When rhombohedral perovskite potassium niobate (-2.4% uniaxial strain along [11-20], other dimensions held) is calculated with PBE (remark: without LO-TO splitting), the maximum zone-center phonon frequency (no LO-TO splitting) is 589 cm^-1. In experiments on unstrained KNbO3 (R3m), the highest zone-centre phonon is 600 cm⁻¹ (A1(TO) frequency). We ran MACE-MPA-0+D3(BJ) (machine-learned potential) on tetragonal PbSb2Nb2O9 [I4/mmm] (remark: without LO-TO splitting) and found that its maximum zone-center phonon frequency (no LO-TO splitting) is 751 cm^-1. When WC-type molybdenum mononitride (+1.6% biaxial strain in the (0001) plane) is calculated with LDA (remark: without LO-TO splitting), the maximum zone-center phonon frequency (no LO-TO splitting) is 515 cm^-1. When rhombohedral PtCo3Si4 [R3] is calculated with GFN1-xTB (tight binding) (remark: without LO-TO splitting), the maximum zone-center phonon frequency (no LO-TO splitting) is 391 cm^-1. When rock salt titanium carbide [Fm-3m] (at 6 GPa) is calculated with GFN1-xTB (tight binding) (remark: without LO-TO splitting), the maximum zone-center phonon frequency (no LO-TO splitting) is 404 cm^-1. When Fe3Mn [Pm-3m] is calculated with PBEsol (remark: doubtful; without LO-TO splitting), the maximum zone-center phonon frequency (no LO-TO splitting) is 205 cm^-1. When MgZnO2 [P3m1] (-2% uniaxial strain along [0001]) is calculated with SevenNet-l3i5 (machine-learned potential) (remark: without LO-TO splitting), the maximum zone-center phonon frequency (no LO-TO splitting) is 513 cm^-1. When tetragonal Ba2SbI [P4/mmm] (+1.6% biaxial strain in the (001) plane) is calculated with PET-OMAD-S (machine-learned potential) (remark: without LO-TO splitting), the maximum zone-center phonon frequency (no LO-TO splitting) is 113 cm^-1. When fluorite-type CoSi2 [Fm-3m] (-1.5% biaxial strain in the (001) plane) is calculated with PBEsol (remark: without LO-TO splitting), the maximum zone-center phonon frequency (no LO-TO splitting) is 360 cm^-1. When 4H-zinc sulfide (+1.5% biaxial strain in the (0001) plane) is calculated with PBEsol (remark: without LO-TO splitting), the maximum zone-center phonon frequency (no LO-TO splitting) is 332 cm^-1. When unstrained ZnS (F-43m) is measured, the highest zone-centre phonon is 277 cm⁻¹ (Raman scattering at room temperature). We ran PBEsol on rhombohedral InBNP [R3m] (remark: without LO-TO splitting) and found that its maximum zone-center phonon frequency (no LO-TO splitting) is 953 cm^-1. When gray tin (tin) is calculated with LDA (remark: without LO-TO splitting), the maximum zone-center phonon frequency (no LO-TO splitting) is 189 cm^-1. When Sn (diamond cubic (alpha-Sn), Fd-3m) is measured, the highest zone-centre phonon is 198 cm⁻¹ (film, 300 K, Raman spectroscopy).